* RuCu3Al6 (space group P3m1), Fe substituting for Al (site 3 of 6), 1 in 24: r2SCAN meta-GGA a 4.123 Å, c lattice constant 10.07 Å, mean dopant–neighbour distance over the 11 closest atoms 2.693 Å, ΔV/V (per-atom volumes) -0.123 %
* ordered Mg<sub>0.75</sub>Hg<sub>0.25</sub>Te<sub>0.75</sub>Se<sub>0.25</sub> (space group No. 160): DFT (PBEsol) directional harmonic mean hole mass ⟨1/m<sub>h</sub>*⟩⁻¹ 0.279 m_0, polycrystalline shear modulus in the Voigt-Reuss-Hill approximation 12.66 GPa, VRH Young's modulus 34.18 GPa, maximum zone-centre phonon frequency ω<sub>max</sub> of the modelled cell 284.6 cm^-1, Mg<sub>3</sub>HgTe<sub>4</sub>–Mg<sub>3</sub>HgSe<sub>4</sub> mixing energy (P-43m endmembers as reference) 8.289 meV per atom, Poisson's ratio (Voigt–Reuss–Hill average) 0.350
* CaAuSb, thin film exposing the (10-10) face, t ≈ 8 Å, outermost Au atoms replaced with In: DFT (PBEsol) average nearest-neighbor distance 2.935 Å, separation of the outermost nuclei along the surface normal 7.816 Å, substituent–host NN distance in the slab 3.088 Å
* SrY2O4 (space group Cmcm): DFT (PBEsol) volume 15 Å3/atom [expt.: SrY2O4 (Pnma): volume 14.58 Å³/atom (diffraction)]
* Sr<sub>2</sub>Pt<sub>4</sub>NiSi<sub>3</sub> (space group No. 115), neutral point defect V<sub>Si</sub> (5-fold site), 30-site supercell: DFT-LDA DOS within ~0.4 eV of E<sub>F</sub> 0.657 states/eV per atom
* Fe<sub>3</sub>Co<sub>2</sub>Ni<sub>7</sub> (space group No. 5), (001) slab, 18.1 Å slab: BEEF-vdW DOS within ~0.2 eV of E<sub>F</sub> 0.828 states/eV per atom, maximum local spin moment 2.858 μB
* ScFeSi (space group P4/nmm): r2SCAN meta-GGA elastic tensor component C<sub>33</sub> 185.0 GPa, elastic tensor component C<sub>44</sub> 49.11 GPa, Poisson's ratio (Voigt–Reuss–Hill average) 0.260, polycrystalline longitudinal sound velocity 6.896 km/s, speed of sound (shear waves, polycrystal) 3.925 km/s, elastic Debye temperature θ<sub>D</sub> 521.8 K
* CuInSn (space group No. 131), (101) slab, 3.6 Å slab: HSE06 hybrid DFT calculated E<sub>g</sub> 0.0 eV
* pyrite-type GeN<sub>2</sub> (space group No. 205), (001) slab, 9.4 Å slab: rev-vdW-DF2 electron affinity χ 4.4 eV
* Y<sub>2</sub>ScInO (space group No. 123), neutral point defect V<sub>O</sub>, 30-atom cell, chemical potentials of the pure elements: MS0 (remark: doubtful: it includes the strain energy of another functional's geometry) defect formation energy 6.6 eV
* chalcopyrite ZnSiAs<sub>2</sub>, vanadium-on-Si substitution, 1 out of 8: r2SCAN meta-GGA a 5.606 Å, c lattice constant 10.99 Å, mean dopant–neighbour distance over the 4 closest atoms 2.402 Å, ΔV/V (per-atom volumes) 0.572 %
* K<sub>2</sub>B<sub>4</sub>BiPO<sub>12</sub> (space group No. 2): r2SCAN meta-GGA KB<sub>2</sub>BiO<sub>6</sub>–KB<sub>2</sub>PO<sub>6</sub> mixing energy (R-3 endmembers as reference) 24.41 meV per atom